Simulation summary

Compound, Symmetry, Case, Functional, Remark, Calculated bandgap [eV], experiment
monoclinic MgZnO2, No. 8, "44% unlike-species pairs, Cm ordering", PBE+D3(BJ), -, 1.9, "Mg0.5Zn0.5O (alloy): band gap 4.5 eV (film, metastable solid solution)"
monoclinic Mn2Fe3, No. 12, -, DFT (PBEsol), -, 0.0, -
orthorhombic Sr2ZrSnO6, No. 53, -, DFT (PBE), -, 2.5, -
monoclinic InGa5P3As3, No. 6, -4.5% axial strain in the [100] direction, HSE06@PBE, -, 1.3, -
tetragonal PtCoNiSi6, No. 107, -, MS2, -, 0.0, -
hexagonal Cs3AuTe, No. 194, at 2 GPa, DFT (PBE), -, 1.4, -
rhombohedral Ru4GeSi3, No. 146, "+2% biaxial strain parallel to (0001), zero out-of-plane strain", HSE06@PBE, "doubtful: the step to a band edge, which was taken from another method's bands, may not hold here", 0.3, -
B2NP, P-6m2, -, rev-vdW-DF2, -, 0.5, -
HfGeSi2O8, P3m1, at 1.5 GPa, HSE06@PBE, -, 6.0, -
trigonal Cd4Hg2STe5, No. 156, -, DFT (PBE), -, 0.0, -
GeSiC2, P3m1, -, r2SCAN meta-GGA, -, 2.0, -
Hg3Se2Te, P3m1, -, DFT (PBE), -, 0.0, -
trigonal In2Ga2N3As, No. 156, -, DFT-LDA, -, 0.0, -
TiSn2S3Se3, -, "freestanding sheet, uniaxially strained by +1% along a shortest lattice vector", HSE06 hybrid DFT, -, 0.9, -
trigonal Hf2TaSe6, No. 164, using the Hf2VSe6 cell parameters, vdW-DF, -, 0.0, -
PtMgSe2, C2/m, -, DFT (PBE), -, 0.0, -
trigonal CoNi3Si2, No. 164, -, SCAN, -, 0.0, -
cubic BaZrO3, -, -, r2SCAN meta-GGA, -, 3.8, "band gap 5.0 eV (perovskite, powder, optical spectroscopy)"
B1 BaSe, -, at 1.5 GPa, GW (G0W0@LDA), -, 2.9, BaSe (Fm-3m) at ambient pressure: band gap 3.7 eV
hexagonal LaH2F, No. 191, -1% axial strain in the [11-20] direction, HSE06@PBE, -, 3.2, -
HfTiTe4, P-3m1, -, r²SCAN+SOC, -, 0.0, -
rhombohedral GdYPt2Sn2, No. 160, using the GdYPt2Bi2 cell parameters, DFT (PBEsol), -, 0.0, -
tetragonal Cs2PbHgBr6, No. 123, -, r²SCAN+D3(BJ), doubtful: the gap is so narrow that the bands may be crossed or inverted, 0.1, -
rhombohedral Sb, -, -, revPBE, -, 0.0, Sb (amorphous): band gap 0.1 eV